Calculated properties

| Crystal | Space group | System | Theory | Remark | Computed electronic band gap [eV] | measured |
|---|---|---|---|---|---|---|
| L12 Ni$_{3}$Sn | No. 221 | - | WC | - | 0.00 | Ni3Sn (P63/mmc): band gap = 0 eV (metallic, no gap) |
| η-Mn$_{3}$N$_{2}$ | No. 139 | FM ordering | HSE06 | - | 0.00 | - |
| CdCoF$_{5}$ | No. 71 | ↑↓↑↓ spin stacking of (001) planes | SCAN | - | 0.82 | - |
| thiourea phase I (CH$_{4}$N$_{2}$S) | - | - | HSE06+D3 | - | 4.60 | - |
| MgGeO$_{3}$ | No. 155 | - | LDA | - | 2.97 | MgGeO3 (Pbca): optical gap = 5.68 eV (polycrystal, 295 K, diffuse reflectance) |
| KMg$_{4}$PAs$_{2}$ | No. 123 | - | HSE06 | - | 1.81 | - |
| Ba$_{2}$NiO$_{2}$F$_{2}$ | No. 139 | - | PBEsol | - | 0.00 | - |
| Cu$_{6}$SnMoS$_{8}$ | No. 216 | +5.4% shear, axes [110] and [001] | B3PW91 | - | 2.05 | - |
| RhCo$_{2}$Ni | No. 25 | under biaxial strain of +0.75% in the (001) plane | PBEsol | - | 0.00 | - |
| NiAg$_{2}$Cu$_{2}$Ir$_{2}$ | No. 1 | P1-type order, 68% pairs of dissimilar atoms | HSE06 | - | 0.00 | - |
| CoAl$_{7}$ | No. 225 | - | r2SCAN | - | 0.00 | - |
| Ga2AlB2As5 | R3m | R3m order with 30% unlike pairs | HSE06 | - | 0.96 | - |
| BaIrGeO$_{6}$ | No. 149 | under biaxial strain of +2% in the (0001) plane | HSE06 | doubtful | 1.03 | - |
| C4H5N3O2 | P1 | at 4.5 GPa | r2SCAN+D4 | - | 2.14 | - |
| Li$_{3}$MoO$_{3}$H$_{3}$ | No. 146 | - | HSE06 | - | 4.24 | - |
| TaCrIrNi | No. 47 | - | HSE06 | - | 0.00 | - |